With r²SCANh, we obtain for Sr2YTaO6 in P21/c a calculated E$_{g}$ (direct) of 5.34 eV. In experiments on Sr2YTaO6 (P21/c), the band gap is 4.7 eV (powder, diffuse reflectance). With G₀W₀@r²SCAN, we obtain for Cs2 Hg3 I8 in Cm, no. 8 (geometry from r2SCAN plus rVV10 nonlocal correlation) a calculated E$_{g}$ (direct) of 3.30 eV. With LDA, we obtain for B2 Ba1 Cu1 O5 in C2, no. 5 a calculated E$_{g}$ (direct) of 0.78 eV. With rVV10, we obtain for CaB$_{3}$O$_{3}$(OH)$_{5}$·4H$_{2}$O in P2$_{1}$/c, no. 14 a calculated E$_{g}$ (direct) of 4.83 eV. Calculations on K3Ta2AsSe11 in Cc (on the r2SCAN+rVV10 structure) with HSE06 with spin-orbit coupling yield a calculated E$_{g}$ (direct) of 1.97 eV. With G₀W₀@r²SCAN, we obtain for cubic Y$_{2}$O$_{3}$ in Ia$\bar{3}$, no. 206 (at the r²SCAN equilibrium geometry) a calculated E$_{g}$ (direct) of 6.23 eV. As measured, Y2O3 (Ia-3) has a band gap of 5.6 eV (cubic). With PBE0, we obtain for Ba1 H2 in Pnma, no. 62 a calculated E$_{g}$ (direct) of 5.16 eV. With r²SCAN0, we obtain for Cs1 Cu2 I3 in Cmcm, no. 63 (geometry from r2SCAN plus rVV10 nonlocal correlation) a calculated E$_{g}$ (direct) of 4.25 eV. With r²SCANh, we obtain for double perovskite Cs2NaFeCl6 in Fm-3m (on the r2SCAN+U+rVV10 structure) a calculated E$_{g}$ (direct) of 2.76 eV. Experiment gives it an optical gap of 2.48 eV (at 90 K, by optical absorption, on a single crystal). With evGW0, we obtain for Na2In2GeSe6 in Cc (on the r2SCAN+rVV10 structure) a calculated E$_{g}$ (direct) of 3.20 eV. In the lab, Na2In2GeSe6 (Cc) shows a band gap of 2.47 eV (powder, UV-vis-NIR diffuse reflectance). With G₀W₀@r²SCAN, we obtain for Bi1 K1 Se2 in R$\bar{3}$m, no. 166 (geometry from r2SCAN plus rVV10 nonlocal correlation) a calculated E$_{g}$ (direct) of 2.36 eV. In the lab, Bi1 K1 Se2 (alloy, Fm-3m) shows a band gap of 0.84 eV (diffuse reflectance). Calculations on Cl3 Hg1 Tl1 in Pnma, no. 62 with r²SCAN0 yield a calculated E$_{g}$ (direct) of 4.87 eV. In the lab, Cl3 Hg1 Tl1 (Pnma) shows a band gap of 2.74 eV (single crystal, 292 K, optical absorption edge). With r²SCAN, we obtain for Cs2 I6 Sn1 in Fm$\bar{3}$m, no. 225 a calculated E$_{g}$ (direct) of 0.46 eV. Calculations on As1 Nb2 Rb3 Se11 in Cc, no. 9 (geometry from r2SCAN plus rVV10 nonlocal correlation) with DD-r²SCANH with spin-orbit coupling yield a calculated E$_{g}$ (direct) of 2.29 eV. Calculations on In1 Na1 O6 Te2 in Pbca, no. 61 with PBE0 yield a calculated E$_{g}$ (direct) of 5.13 eV. Calculations on Ca2 Ge1 in Pnma, no. 62 (at the r²SCAN equilibrium geometry) with r²SCANh yield a calculated E$_{g}$ (direct) of 0.96 eV. With r²SCANh, we obtain for orthorhombic YF$_{3}$ in Pnma, no. 62 a calculated E$_{g}$ (direct) of 9.87 eV. Calculations on Cl1 Na1 with HSEsol yield a calculated E$_{g}$ (direct) of 6.45 eV. When it is measured, the band gap is 8.6 eV (298 K). With LC-ωPBE, we obtain for γ-CsPbI$_{3}$ (geometry from r2SCAN plus rVV10 nonlocal correlation) a calculated E$_{g}$ (direct) of 6.35 eV. With G₀W₀@PBE, we obtain for Ba1 Na1 O9 P3 in P2$_{1}$2$_{1}$2$_{1}$, no. 19 (at the r²SCAN equilibrium geometry) a calculated E$_{g}$ (direct) of 8.95 eV. With BEEF-vdW, we obtain for NH4Cl in P-43m a calculated E$_{g}$ (direct) of 4.93 eV. Calculations on B2 O10 Pb4 S1 in P2$_{1}$/c, no. 14 (at the r²SCAN equilibrium geometry) with DD-RSH-CAM with spin-orbit coupling yield a calculated E$_{g}$ (direct) of 5.27 eV. Measurements on it find a band gap of 4.03 eV (monoclinic). With LAK, we obtain for O1 Se1 Th1 in P4/nmm, no. 129 a calculated E$_{g}$ (direct) of 1.62 eV. As measured, it has a band gap of 1.65 eV (single crystal, single-crystal optical absorption). Calculations on monoclinic ZrO2 in P21/c with PBE0 yield a calculated E$_{g}$ (direct) of 6.10 eV. Experimentally, ZrO2 (P21/c) has a smallest direct gap of 5.3 eV (monoclinic, electron energy loss spectroscopy).